compound, space group, system, theory, remark, result, observed
Ti8NiHg3, P4/mmm, -, DFT (PBEsol), -, N(E) within ~0.4 eV of EF 0.904 states/eV per atom; Voigt–Reuss–Hill shear modulus 45.13 GPa; Young's modulus E in the Hill approximation 121.0 GPa; C11 215.2 GPa; C12 48.43 GPa; C13 114.3 GPa, -
Ge3SnSe2Te2, P4mm, -1.6% uniaxial strain along [110], PET-OMat-S (machine-learned potential), -, average volume per atom 27 Å³ per atom, -
Hf2Pt2S3Se5, P3m1, at 4 GPa, HSE12s, doubtful: the gap is so narrow that the bands may be crossed or inverted, calculated VBM–CBM gap 0.1 eV, -
CuSiO3, Pmma, -0.8% biaxial strain in the (001) plane, PBE0, not the ground state, calculated VBM–CBM gap 4.5 eV, "unstrained CuSiO3 (dehydrated dioptase, R-3): band gap = 3.52 eV (powder, 300 K, UV-VIS reflectance)"
ZrTiNi2Si2, R3m, -, LAK, -, average volume per atom 16 Å³ per atom, -
RhPt2Cu4Ni, I4/mmm, -0.5% biaxial strain in the (001) plane, DFT-LDA, -, N(E) within ~0.2 eV of EF 1.372 states/eV per atom, -
HfTe5 (hafnium pentatelluride), Cmcm, on the lattice of CrTe5, M06-SX, -, calculated VBM–CBM gap 0.0 eV, "unstrained HfTe5 (Cmcm): band gap = 0.01 eV (single crystal, 4.2 K, magneto-infrared Landau level spectroscopy)"
NaAg3TiTe4, P-43m, -, sX-LDA, -, calculated minimum direct band gap 1.843 eV, -